Calculated properties

monoclinic Sn2Mg2PAs3 (C2) by LAK -> directionally averaged hole effective mass (harmonic mean) 0.262 mₑ
hexagonal GaZr6Ge (P-6m2) by DFT (PBEsol) -> theoretical energy band gap 0.00 eV
Hf2CS (R-3m) by DFT (r2SCAN) -> phonon-limited basal-plane resistivity at 300 K 25.06 micro-ohm cm, c-axis electron-phonon resistivity at 300 K 165.4 micro-ohm cm, electron-phonon mass enhancement parameter λ 0.380, 300 K electron mean free path 8.479 nm
cubic barium aluminum tantalate (Fm-3m), 15 GPa by GW (G₀W₀@PBEsol) -> theoretical direct gap Eg,dir 5.415 eV
hexagonal Sc3Y (P63/mmc) by optB88-vdW -> theoretical energy band gap 0.00 eV
tetragonal SnNbZr (I4/mmm), (110) in-plane biaxial strain of +1% by r2SCAN+D3(BJ)-ATM -> density of electronic states g(E) within roughly 0.2 eV on either side of the Fermi level 0.528 states/eV per atom, strain-induced change in total energy 4.239 meV/atom, average in-plane stress (σxx + σyy)/2 (tensile > 0) 3.179 GPa
monoclinic Ga2InBSb3P (Cm), (010) in-plane biaxial strain of -1% by PET-OMat-S (machine-learned potential) (remark: without LO-TO splitting) -> ω_max(Γ) 574 cm⁻¹
tetragonal Al5AuLa (P4/mmm) by DFT (r2SCAN) -> density of electronic states g(E) within roughly 0.2 eV on either side of the Fermi level 0.273 states/eV per atom
Hf2Zr4BC3 (C2) by DFT (r2SCAN) -> calculated density 8.085 g/cm³, mean nearest-neighbor separation 2.298 angstrom, a-axis lattice constant 5.806 angstrom, b-axis length 9.946 angstrom, unit cell dimension c 5.798 angstrom, β (conventional cell) 109.4 °
VRu2Si (Fm-3m), at 7.5 GPa by r2SCAN+SOC (remark: not the ground state) -> total magnetic moment per atom 0.25 μB/atom
monoclinic Au5V (P2/m), (001) in-plane biaxial strain of -0.75% by HSEsol -> mean atomic volume 16.7 Å³/atom
AgRhCuSi (F-43m), on the lattice of IrRhCuSi by DFT (LDA) -> density of electronic states g(E) within roughly 0.2 eV on either side of the Fermi level 0.430 states/eV per atom, average electron speed at the Fermi level 7.519 10⁵ m/s
hexagonal Zn3Pt2Sr (P6/mmm), +1.12% [11-20]/[1-100] shear strain by rev-vdW-DF2 -> density of electronic states g(E) within roughly 0.2 eV on either side of the Fermi level 0.352 states/eV per atom
orthorhombic lanthanum orthotantalate (Cmc21), -3.6% biaxial (010) strain at constant perpendicular cell length by DFT (r2SCAN) (remark: without LO-TO splitting) -> ω_max(Γ) 856 cm⁻¹ [experiment: unstrained LaTaO4 (P21/c): highest zone-centre phonon = 832 cm⁻¹ (polycrystal, 97.5% dense, infrared reflectivity fit)]
rhombohedral tungsten(IV) sulfide, +2.4% [11-20] uniaxial strain by rMS-RPBEl -> theoretical direct gap Eg,dir 1.755 eV [experiment: unstrained WS2 (3R, R3m): smallest direct gap = 2.06 eV (77 K, A exciton transition energy, exciton binding not added)]
tetragonal Sc4La (I4/mmm) by DFT (PBEsol) -> a-axis lattice constant 3.305 angstrom, unit cell dimension c 23.50 angstrom, calculated density 4.125 g/cm³, mean nearest-neighbor separation 3.233 angstrom, smallest first-neighbour distance of scandium 3.213 angstrom, maximum first-shell bond length around scandium 3.466 angstrom
cubic magnesium fluosilicate (Fm-3m) by DFT (PBEsol) -> a-axis lattice constant 7.338 angstrom, calculated density 2.797 g/cm³, mean nearest-neighbor separation 1.732 angstrom
tetragonal AlZn2LiSe4 (I-42m) by DFT (PBEsol) -> E_form -0.86 eV atom⁻¹
tetragonal HgAgCuGeS4 (I-4) by PBEsol+D3(BJ) -> E_form -0.34 eV atom⁻¹
monoclinic CdPb2S2Se (Cm) by DFT (r2SCAN) -> smallest first-neighbour distance of lead 2.763 angstrom, maximum first-shell bond length around lead 3.329 angstrom
cubic Ni4PdW (F-43m) by EAM (force field) -> minimum optical phonon frequency ω_min at the Γ point (imaginary modes negative) 71.18 cm⁻¹
zinc-blende boron monophosphide (F-43m), (110) in-plane biaxial strain of -2% by GFN1-xTB (tight binding) -> mean atomic volume 11.6 Å³/atom [experiment: unstrained BP (F-43m): volume = 11.68 Å³/atom (diffraction)]
trigonal Mn6N (P-31m), +1.6% biaxial (0001) strain at constant perpendicular cell length by DFT (PBEsol) -> minimum optical phonon frequency ω_min at the Γ point (imaginary modes negative) 178.8 cm⁻¹
RuMo3CN (Imm2) by rev-vdW-DF2 (remark: doubtful: it includes the strain energy of another functional's geometry) -> E_form -0.10 eV atom⁻¹